Computed values

orthorhombic Hf6ZnAg5 [Cmm2] was studied in r²SCAN (remark: without LO-TO splitting), where its highest zone-center phonon frequency equals 168 cm-1.
Within MACE-MPA-0 (machine-learned potential), rhombohedral Ba2SrMn2O8 [R-3m] (remark: without LO-TO splitting) is found to have a highest zone-center phonon frequency of 839 cm-1.
AlGa3N4 [Pmm2] was studied in BEEF-vdW (remark: without LO-TO splitting), where its highest zone-center phonon frequency equals 702 cm-1.
monoclinic Rb2SrCd2O4 [C2/m] (on the lattice of Rb2BaCd2O4) was studied in PBEsol (remark: without LO-TO splitting), where its highest zone-center phonon frequency equals 454 cm-1.
Within PBEsol, tetragonal Sc4RuAg3 [P4/mmm] (remark: without LO-TO splitting) is found to have a highest zone-center phonon frequency of 293 cm-1.
Within PET-OMat-S (machine-learned potential), BaHfAs2 [P63/mmc] (remark: without LO-TO splitting) is found to have a highest zone-center phonon frequency of 190 cm-1.
tetragonal YRu2Ga2B [P4/mmm] was studied in PBEsol (remark: without LO-TO splitting), where its highest zone-center phonon frequency equals 604 cm-1.
Within N12, half-Heusler ZrRuTe (+2.4% uniaxial strain along [111], other dimensions held) (remark: without LO-TO splitting) is found to have a highest zone-center phonon frequency of 216 cm-1.
Within PET-OMat-S (machine-learned potential), tetragonal Zn2GeO4 [I-42m] (on the lattice of Zn2SiO4) (remark: without LO-TO splitting) is found to have a highest zone-center phonon frequency of 724 cm-1. Experiment gives unstrained Zn2GeO4 (R-3) a highest zone-centre phonon of 802 cm⁻¹ (micro-Raman).
Within PBEsol, orthorhombic WAlO4 [Cmmm] (+3.6% biaxial strain in the (010) plane, other dimensions held) (remark: without LO-TO splitting) is found to have a highest zone-center phonon frequency of 774 cm-1.
cubic YTiInGa [F-43m] was studied in PBEsol (remark: not the ground state; without LO-TO splitting), where its highest zone-center phonon frequency equals 181 cm-1.
Within HSE12s, tetragonal K2LiIrCl6 [I4/m] (remark: without LO-TO splitting) is found to have a highest zone-center phonon frequency of 337 cm-1.
orthorhombic ordered Sn0.5Si3.5Ge3C [Imm2] was studied in PBEsol (remark: without LO-TO splitting), where its highest zone-center phonon frequency equals 588 cm-1.
Within HSE06, rhombohedral ordered PbS0.25Se0.5Te0.25 [R3m] (remark: without LO-TO splitting) is found to have a highest zone-center phonon frequency of 200 cm-1.
Within HSE06, monoclinic CsAlSe3 [Cc] (+0.8% biaxial strain in the (001) plane) (remark: without LO-TO splitting) is found to have a highest zone-center phonon frequency of 404 cm-1.
Within r²SCAN, orthorhombic Si2CN4 [Aea2] (+1% biaxial strain in the (001) plane, other dimensions held) (remark: without LO-TO splitting) is found to have a highest zone-center phonon frequency of 2298 cm-1.